ordered MgSn0.5Ge0.5AsP [C2]; r2SCAN; mean electron effective mass 0.14 m_e
InAl4As3Sb2 [Imm2]; PET-OMAD-S (machine-learned potential); bulk modulus 56 GPa
L12 MnNi3 [Pm-3m]; LDA (remark: doubtful: it includes the strain energy of another functional's geometry); formation energy 0.00 eV/atom
Ti2Hf2CN3 [Imm2]; rSCAN; density of states within about 0.2 eV of the Fermi level 0.318 states/eV per atom
MgPt2 [P-62m]; PBEsol; density of states within about 0.2 eV of the Fermi level 0.445 states/eV per atom; Drude plasma energy (mean over directions) 5.369 eV; Drude plasma energy (in the basal plane) 5.718 eV; Drude plasma energy (along c) 4.592 eV; resistivity times mean free path, ρλ (mean over directions) 10.90 10⁻¹⁶ Ω m²; resistivity times mean free path, ρλ (in the basal plane) 9.844 10⁻¹⁶ Ω m²
MoRu4Co [R3], +1.6% equibiaxial strain in (0001); PBEsol; density of states within about 0.2 eV of the Fermi level 1.178 states/eV per atom; energy relative to the unstrained cell 12.07 meV/atom; mean in-plane stress, positive in tension 8.919 GPa
B19 TiPt [Pmma], -2% equibiaxial strain in (001); EAM (force field); volume 16.0 Å³/atom; vs measured: unstrained TiPt (Pm-3m): volume = 16.26 Å³/atom (diffraction)
YHfPt4Si2 [P-6m2]; MS2; calculated band gap 0.00 eV
Al2ScZn [F-43m]; r2SCAN; volume 17.0 Å³/atom
VGeO4 [I-4], -3% uniaxial deformation along [001], cell otherwise fixed; HSE06; largest spin moment on one atom 0.797 μB
RbBC [P63/mmc]; r2SCAN; median energy of the optical transitions 2.587 eV
Y2SH4 [R-3m]; MACE-MPA-0 (machine-learned potential); formation energy -1.09 eV/atom
CaNi2P2 [I4/mmm]; HSE06; volume 14.0 Å³/atom
FeRh2In [Fm-3m]; HSE06 (remark: without LO-TO splitting); highest zone-center phonon frequency 208 cm-1
LiCdAlTe3 [Cm]; HSE06; formation energy -0.76 eV/atom
Ba2Sc2O5 [C2/m]; PBEsol; mean electron effective mass 0.93 m_e
mercuric fluoride [Fm-3m]; r2SCAN+D3(BJ); lowest optical phonon at the zone centre (negative if imaginary) 204.9 cm⁻¹
SrAg2GaGe [I4mm]; SevenNet-0 (machine-learned potential) (remark: without LO-TO splitting); highest zone-center phonon frequency 182 cm-1
Pd2Cu3In [P-62m]; LDA; formation energy -0.17 eV/atom
Ge3S2Se [C2/c]; PBEsol; volume 19.8 Å³/atom
GeSi5 [Cmc21]; PET-OMAD-S (machine-learned potential) (remark: without LO-TO splitting); highest zone-center phonon frequency 510 cm-1
Cs2KIn2I5 [C2/m]; r2SCAN; bulk modulus 11 GPa
NaAgPtBr6 [P312]; PBEsol (remark: without LO-TO splitting); highest zone-center phonon frequency 224 cm-1
RbKAlF5 [Pmmm], under +4.5% shear between [010] and [100]; r2SCAN+D3(BJ); lowest optical phonon at the zone centre (negative if imaginary) 75.30 cm⁻¹; mean electronic relative permittivity 1.852; long-wavelength refractive index (mean over directions) 1.361